Simulation summary

## ScZrSn in P4/nmm
r2SCAN meta-GGA results
ΔH_f: -0.55 eV per atom

## TiSnO4 in P2/c, (110) surface
r2SCAN meta-GGA results
surface energy: 1.29 J/m²

## hexagonal AuBaPt in P6̄m2
r2SCAN meta-GGA results
net magnetic moment μ: 0.00 μB/atom

## rhombohedral HfMgO₃ in R3c
r2SCAN meta-GGA results
G: 98 GPa
E-modulus: 247 GPa

## monoclinic GeMgNa₂O₄ in Pc
HSE06 hybrid DFT results
computed min. direct gap: 5.27 eV

## orthorhombic Ga₉Ho₂Ir₃ in Cmcm
r2SCAN meta-GGA results
G: 78 GPa
E-modulus: 197 GPa

## MgO2 in Pa-3
r2SCAN meta-GGA results
volumetric mass density: 3.33 g/cm³
energy above the convex hull of competing phases: 120 meV/atom
atomization energy per atom: 4.33 eV per atom
measured: density = 3.3 g/cm³, cohesive energy = 303.6 kcal/mol, or 4.388 eV per atom (single crystal, atomization enthalpy at 298.15 K)

## monoclinic CuMnO₂
r2SCAN+U results
bulk modulus K: 129 GPa
measured: bulk modulus = 116 GPa (monoclinic distorted delafossite, powder, synchrotron XRD in diamond anvil cell)

## monoclinic BiLi₆₀O₆₀Ta₁₁ in C2/m
r2SCAN meta-GGA results
volumetric mass density: 4.61 g/cm³
energy above the convex hull of competing phases: 5 meV/atom
atomization energy per atom: 5.14 eV per atom

## monoclinic O₁₅Pb₅Ti₂Zr₃ in Cm, point defect N_O
the study of a defect (r2SCAN, along one configuration coordinate) results
total Huang-Rhys (HR) factor of the defect centre: 20.0
RT width of the acceptor PL band: 0.624 eV

## hexagonal B₆NbZr₂ in P6/mmm
r2SCAN meta-GGA results
net magnetic moment μ: 0.00 μB/atom

## tetragonal ordered Ga₀.₇₅Al₀.₂₅N in P4̄m2
r2SCAN meta-GGA results
cell volume per atom: 11.1 Å³ per atom

## Zr6Ir7Ga16 in Fm-3m, compare: mixture
BEEF-vdW against the same mixture relaxed again results
reaction energy for formation from competing phases with the BEEF-vdW functional: 49 meV/atom

## cubic IrTm in Pm3̄m
r2SCAN meta-GGA results
bulk modulus K: 157 GPa

## monoclinic CrO₈VW₂ in C2/m
r2SCAN+U results
ΔH_f: -2.30 eV per atom

## monoclinic Pt₆Si₅ in P2₁/m
r2SCAN meta-GGA results
net magnetic moment μ: 0.00 μB/atom